Simulation summary

Compound, Symmetry, Case, Functional, Volume [Å³/atom], measured
Fe3Cu, I4/mmm, -, r2SCAN+rVV10, 11.8, -
Al1 Cu1 Te4 Zn2, "I4̄2m, #121", -, PET-OMat-S (machine-learned potential), 28.7, -
ordered In₀.₂₅Al₀.₇₅P₀.₅As₀.₅, "Cmm2, #35", -, PBE0, 22.8, -
Na2 S4 Sb1 Sc1, "P2/m, #10", -, MS0, 21.5, -
Au2 Be1 Si1 Te4, "I4̄, #82", -, PET-OMat-S (machine-learned potential), 28.1, -
P2 Re1 V1, "P3̄m1, #164", -, HSE06, 13.2, -
Au1 Y1, "Cmcm, #63", -, HSE06, 24.0, Au1 Y1 (Pm-3m): volume = 22.54 Å³/atom (diffraction)
Mg4 Nb1 O5, "I4/m, #87", -, r2SCAN, 9.9, -
BeGaAlSe4, I-4, +0.8% biaxial strain in the (001) plane, r2SCAN+D3(BJ), 22.3, -
Rh1 Ti1 Zn1, "P3̄m1, #164", -, PBEsol, 14.2, -
Ir4 La4 Ni1 Pd1, "C2/m, #12", -, HSE06, 21.3, -
SnMoS4, R3m, -, vdW-DF3-opt1, 19.8, -